Computed values

We ran DFT (PBEsol) on tetragonal NbMoRhAl [P4mm] and found that its ΔH_f is -0.35 eV/atom. Measurements on RbH (Fm-3m) find a bulk modulus of 10 GPa (powder, high-pressure X-ray diffraction). We ran DFT (PBE) on rock-salt RbH and found that its bulk modulus K is 11 GPa. When cubic perovskite CsGeBr3 is calculated with DFT (PBEsol), the calculated density is 4.533 g/cm3, the nearest-neighbor distance averaged over all atoms is 2.958 angstrom, the lattice parameter a is 5.464 angstrom and the mean Ge-site bond distance (CN = 6) is 2.732 angstrom. When B2 ScAg [Pm-3m] is calculated with r2SCAN meta-GGA, the λ is 0.378 and the mean free path of electrons at room temperature is 5.364 nm.